Computed values

orthorhombic UV₂O₈ (Pban) / r2SCAN, of the electrons alone, at long wavelengths / refractive index (RI) 2.542 / birefringence δ 0.387
orthorhombic LuYSc₂O₆ (Pmn2₁), temperature: 300 / r²SCAN / four-phonon contribution to the total scattering rate of heat-carrying phonons at 300 K (BTE, r2SCAN) 14 % / phonon MFP at 50% of cumulative κL at 300 K from the Boltzmann transport equation with r2SCAN 25.5 nm
Ra2LaI2Br5 (P21/m) / r2SCAN, of the electrons alone / birefringence δ 0.049 / refractive index (RI) 1.965
orthorhombic CaTaO₂N (Cmc2₁) / r²SCAN / volumetric mass density 7.40 g/cc / decomposition energy ΔEd (compound minus competing phases) 64 meV/atom / cohesive energy (E_coh) 6.71 eV/atom
ZnP2 (P43212) / r²SCAN / ΔHf -0.15 eV/atom; vs measured: ZnP2 (phase not stated): formation enthalpy = -24.3 kcal/mol (298 K)
hexagonal NbBeGe (P6₃/mmc) / r²SCAN / total magnetic moment per atom 0.00 Bohr magnetons per atom
orthorhombic GaAsH₂Cl₂ (Imm2) / r2SCAN+D4 / volumetric mass density 2.85 g/cc / decomposition energy ΔEd (compound minus competing phases) 5 meV/atom
monoclinic Ta₂PdS₆ (C2/m) / optB86b-vdW / total magnetic moment per atom 0.00 Bohr magnetons per atom
trigonal GaSeBr (P3m1) / r2SCAN+rVV10 / ΔHf -0.82 eV/atom
orthorhombic CsCuZrSe₃ (Cmcm) / r2SCAN+rVV10 / ΔHf -1.35 eV/atom
delafossite CuScO₂ (R-3m) / r²SCAN / electron density-of-states effective mass 1.94 m_e / minimum directional electron effective mass 0.71 m_e / m*e along the heaviest axis 0.84 m_e / CB to CB+1 separation ΔE at the CBM k-point 1.52 eV / m*_DOS,h 13.30 m_e / hole effective mass in the lightest direction 1.70 m_e
wurtzite-derived Mg₂SbN₃ / an optimally tuned hybrid with spin-orbit coupling / calculated bandgap 3.21 eV
orthorhombic LaScS₃ (Pnma) / r2SCAN+rVV10 / total (electronic + ionic) dielectric constant 21.0
orthorhombic Zn₃GeP₂S₂ (Pmc2₁) / HSE / ΔHf -0.61 eV/atom
cubic LaB₆ (Pm-3m) / PET-MAD, Reuss's bound at 300 K (on a structure that the potential relaxed and DFT didn't) / Reuss bulk modulus at 300 K from a machine-learning interatomic potential 131 GPa; vs measured: bulk modulus = 170 GPa (single crystal, 200 K, ultrasonic)
KNaH2 (P63/mmc) / r2SCAN+rVV10 / ΔHf -0.27 eV/atom
monoclinic ordered K₀.₅Na₀.₅IO₃ (Pc) / DD-r2SCANH with spin-orbit coupling / DD-r2SCANH minimum direct gap minus fundamental gap 0.00 eV
cubic Sc₂PtAg (Fm-3m) / GGA-PBEsol / total magnetic moment per atom 0.00 Bohr magnetons per atom
trigonal PbAs₂O₆ (P-31m) / HSE / average volume per atom 12.7 Å3/atom
monoclinic RbUO₃Cl (P2₁/m) / Boltzmann equation in r2SCAN / average κL at 300 K (BTE, r2SCAN) 1.05 W m⁻¹ K⁻¹
LiMn2FeO6 (R3) / r2SCAN+U / maximum on-site magnetic moment 3.89 Bohr magnetons / volume magnetization μ0M 0.13 T / energy change from FM to the most stable non-FM ordering -41 meV per magnetic atom
monoclinic Zn₂OF₂ (C2/c) / HSE / calculated bandgap 3.28 eV
monoclinic NaSbS₂ (Pm) / r²SCAN / ΔHf -0.78 eV/atom
zircon-type ThGeO₄, temperature: 300 / r²SCAN / lattice contribution to the thermal conductivity at 300 K, maximized over direction (Boltzmann equation, r2SCAN functional) 12.19 W m⁻¹ K⁻¹ / lowest principal lattice thermal conductivity at 300 K from the phonon Boltzmann equation with r2SCAN force constants 10.66 W m⁻¹ K⁻¹ / highest-to-lowest directional ratio of lattice thermal conductivity κl at 300 K obtained by solving the BTE with r2SCAN force constants 1.14 / Tr(κL)/3 of the isotopically pure material at 300 K (BTE, r2SCAN functional) 11.21 W m⁻¹ K⁻¹ / average phonon broadening relative to mode frequency at 300 K from the BTE with the r2SCAN functional 1.3 % / r2SCAN BTE coherent share of κ_lat at 300 K 3 %
SrIn4 (C2/m) / r²SCAN / average volume per atom 29.2 Å3/atom
Ca2BN2I (R-3m) / r²SCAN / ΔHf -1.49 eV/atom
tetragonal LiAgTe (P4/nmm) / r2SCAN+rVV10 (remark: without LO-TO splitting) / top zone-centre optical mode 247 cm^-1
orthorhombic Ba₂SiO₄ / r²SCAN / average volume per atom 16.0 Å3/atom; vs measured: volume = 15.84 Å³/atom (diffraction)
Au5Cd (R32) / r²SCAN / volumetric mass density 16.99 g/cc / decomposition energy ΔEd (compound minus competing phases) 7 meV/atom / cohesive energy (E_coh) 3.13 eV/atom / density of states at the Fermi energy 0.27 per eV per atom
monoclinic Cr₃Mn₂ZnSi₉ (C2) / r²SCAN / total magnetic moment per atom 0.00 Bohr magnetons per atom
tetragonal Cs₂AgBiI₆ (I4/m) / r2SCAN+rVV10 / ΔHf -1.00 eV/atom
PbTiF6 (F-43m) / r²SCAN / electronic part of the relative permittivity (εel) 2.71 / min ω_opt(Γ) -102 cm^-1 / maximum phonon frequency ω_max at Γ (with NAC) 675 cm^-1